Computed values

| Crystal | Symmetry | System | experiment | Method | Result |
|---|---|---|---|---|---|
| Ag2WSe4 | - | substitutional Nb on the W site in a sheet, 1 in every 4 substituted | - | BEEF-vdW | calculated widest band gap in the vicinity of the Fermi level 1.081 eV; calculated gap between the highest occupied and lowest unoccupied levels 0.000 eV |
| 1T-SnSe2 | - | - | band gap 1.0 eV (1T layered hexagonal (trigonal), optical absorption) | DD-r2SCANH | calculated widest band gap in the vicinity of the Fermi level 1.446 eV; calculated gap between the highest occupied and lowest unoccupied levels 1.446 eV |
| NaPb2O6I | #14 | substitutional P on the O site (site 1 of 3), 1 in every 24 substituted | - | HSE06 | calculated widest band gap in the vicinity of the Fermi level 1.513 eV; calculated gap between the highest occupied and lowest unoccupied levels 1.299 eV; net spin magnetic moment per cell 1 μ_B; maximum local spin moment 0.414 μ_B |
| Ga6AlN2P5 | #8 | substitutional Mg on the Ga site (site 3 of 6), 1 in every 12 substituted | - | vdW-DF-cx | calculated widest band gap in the vicinity of the Fermi level 0.677 eV; calculated gap between the highest occupied and lowest unoccupied levels 0.000 eV |